Computed values

- TaNbW2 (P4/mmm, tetragonal): vdW-DF3-opt1 DOS within ~0.2 eV of E_F 0.691 states/eV per atom, mean Fermi speed 6.603 10⁵ m/s
- RuH (Fm-3m), (110) surface, 8.4 Å film: HISS DOS within ~0.2 eV of E_F 0.350 states/eV per atom
- LuIrAl (P-62m, hexagonal), (10-10) slab, 12.0-Å-thick slab: HSE06 (remark: doubtful: it includes the strain energy of another functional's geometry) surface energy γ 1.7 J/m^2
- NbSn2S6, S_Sn^× in a sheet, simulation box of 27 atoms: LDA DOS within ~0.4 eV of E_F 0.289 states/eV per atom
- MgZn2O3 (C222_1, orthorhombic), (110) slab, 12.9-Å-thick slab: PBEsol calculated direct band gap 1.411 eV [experimental value: MgZn2O3 (alloy, P63mc): band gap 3.99 eV (film, optical transmission)]
- V3B2 (P4/mbm, tetragonal), (101) slab, 9.2-Å-thick slab: r²SCAN average nearest-neighbor distance ⟨d_NN⟩ 2.045 Å, slab thickness d between the centres of the outermost atoms 8.587 Å, minimum nearest-neighbour distance 1.744 Å
- Rh2Ni2AsP (P4mm), neutral As vacancy, 24-atom cell: HSE06 (remark: doubtful: the average over energy may be far from the value at the Fermi level itself, and can even change the other way) DOS within ~0.4 eV of E_F 0.465 states/eV per atom
- WCo (R-3m): PBEsol atomic volume 13 A^3/atom
- CuAl5 (P-3m1): LDA DOS within ~0.4 eV of E_F 0.395 states/eV per atom
- ScUCo3Ge (P63mc): SevenNet-0 (machine-learned potential) speed of sound (shear waves, polycrystal) 1.482 km s⁻¹, θ_D from the mean sound velocity 205.1 K
- Ca2SnS4 (Ama2, orthorhombic): r2SCAN+rVV10 calculated widest band gap in the vicinity of the Fermi level 2.994 eV, calculated HOMO-LUMO energy gap ΔE_HL 2.994 eV [experimental value: Ca2SnS4 (orthorhombic): band gap 2.32 eV]
- Sr2OsO6 (P-3, trigonal), Sc_Sr, site fraction 1/6: r²SCAN total spin moment m_s of the cell 1 Bohr magnetons, largest on-site spin moment 0.243 Bohr magnetons
- cubic GaP, Cr_Ga, site fraction 1/27: r²SCAN unit-cell parameter a 5.452 Å, doped-site bond distance d_avg, averaged over the 4 nearest neighbours 2.351 Å, per-atom volume change ΔV/V_0 0.004 %
- VCr8 (I4/mmm, tetragonal): LDA DOS within ~0.2 eV of E_F 0.599 states/eV per atom
- MnCo2Al (Fm-3m), Mg substituting for Mn, 1 in 8: r²SCAN substitution energy 1.6 eV
- Co7Ge3 (C2/m, monoclinic), (110) slab, 14.3-Å-thick slab: HSE06 DOS within ~0.2 eV of E_F 0.168 states/eV per atom, spin polarisation in the vicinity of the Fermi level 32.54 %, largest on-site spin moment 1.984 Bohr magnetons
- α-LiN3, (010) slab, 9.9-Å-thick slab: r²SCAN EA 1.8 eV
- RhCu3Al6 (P3m1, trigonal), In_Al (site 1 of 6), site fraction 1/18: OFR2 DOS within ~0.4 eV of E_F 0.195 states/eV per atom
- HfTa2Cr8Al (P3m1), neutral Ta vacancy (next to 3 Al, 12 Cr and 1 Ta), 36-atom cell, from the pure elements: r²SCAN formation enthalpy 5.5 eV
- Cs3IrF6 (C2/m), (010) surface, 9.6 Å film: r²SCAN EA 1.3 eV
- CaNi5 (P6/mmm, hexagonal): LDA DOS within ~0.4 eV of E_F 1.482 states/eV per atom, spin polarisation in the vicinity of the Fermi level -45.86 %, largest on-site spin moment 0.476 Bohr magnetons
- VMo2C2 (R-3m), (11-20) surface, 8.9 Å film: HSE06 (remark: doubtful: it includes the strain energy of another functional's geometry) surface energy γ 3.1 J/m^2
- α-CuGaO2, (10-10) slab, 6.9-Å-thick slab: LDA work function φ 6.0 eV
- Ni8Cu3 (C2/m, monoclinic): PBEsol DOS within ~0.4 eV of E_F 1.424 states/eV per atom, spin polarisation in the vicinity of the Fermi level -48.14 %, largest on-site spin moment 0.580 Bohr magnetons
- ScCoBN (P4/nmm, tetragonal), (100) slab, 6.6-Å-thick slab: PBEsol DOS within ~0.2 eV of E_F 0.572 states/eV per atom
- rocksalt CeO: GAM DOS within ~0.2 eV of E_F 3.598 states/eV per atom, mean Fermi speed 0.728 10⁵ m/s
- SrCu3 (C2/m, monoclinic), Va_Cu^× (site 4 of 4), 36-atom cell, Sr-rich growth conditions: PBEsol formation enthalpy 0.9 eV
- Al6Ge5 (R-3c, rhombohedral), Cr_Al, site fraction 1/24: r2SCAN+rVV10 (remark: doubtful: it includes the strain energy of another functional's geometry) substitution energy 1.0 eV
- Pb2Sn3HgTe6 (P-1), neutral Sn vacancy (site 1 of 2), 36-atom cell: MS-PBEl DOS within ~0.4 eV of E_F 0.353 states/eV per atom
- AgCu2Al5 (Cm), neutral Cu vacancy (next to 2 Ag, 5 Al and 5 Cu), 24-atom cell: PBEsol DOS within ~0.4 eV of E_F 0.312 states/eV per atom
- TiTaSnTe6 (P1, triclinic): rev-vdW-DF2 DOS within ~0.4 eV of E_F 0.496 states/eV per atom
- Pt5PdZn4 (P4/mmm): PET-OMat-S (machine-learned potential) (remark: without LO-TO splitting) ω_max(Γ) 209 cm-1